PBEsol predicts that a sheet of HfZrSn2Se8 (+2.4% uniaxial strain along a shortest lattice vector) has a lattice parameter a of 7.656 Å, a b-axis lattice constant of 13.13 Å, a mean nearest-neighbour distance of 2.686 Å, a thickness d from the bottommost to the topmost atom of 3.162 Å, a min. Hf–1NN distance of 2.668 Å and a distance from Hf to its farthest first-shell neighbor of 2.686 Å.

r²SCAN gives Ag$_2$V$_2$O$_3$Se$_3$ (R3) (at 4 GPa) a DOS within ~0.2 eV of E$_F$ of 0.296 states/eV per atom, a spin polarisation of the electronic states near the Fermi level of 61.48 % and a largest single-site spin moment (m$_{max}$) of 0.990 μB.

In the lab, ZrRu (Pm-3m) at ambient pressure shows a volume of 17.21 Å³/atom (diffraction). revPBE predicts that B2 ZrRu (Pm$\bar{3}$m) (at 10 GPa) has a cell volume per atom of 16.9 Å³ per atom.

PBE gives SbTaO4 (Cmmm) (remark: doubtful: it includes the strain energy of another functional's geometry) a heat of formation of -2.01 eV per atom.

PBEsol predicts that Cd$_3$Zn$_2$O$_5$ (I4/mmm) has a ρ of 7.736 g/cm^3, a mean nearest-neighbour distance of 2.122 Å, a lattice parameter a of 3.244 Å, a c-axis length of 22.36 Å and an average of the 6 shortest interatomic distances from the Cd site of 2.317 Å.

HSEsol gives a sheet of HfSe2 an ionization potential (IP) of 6.15 eV.

PBEsol gives Sn6C5 (C2/m) (+6.75% shear strain between [010] and [001]) a mean nearest-neighbour distance of 2.330 Å, a min. C–1NN distance of 2.316 Å and a distance from C to its farthest first-shell neighbor of 2.480 Å.

r²SCAN gives CaMn2SbBi (P3m1) a net magnetization of 0.00 μB per atom.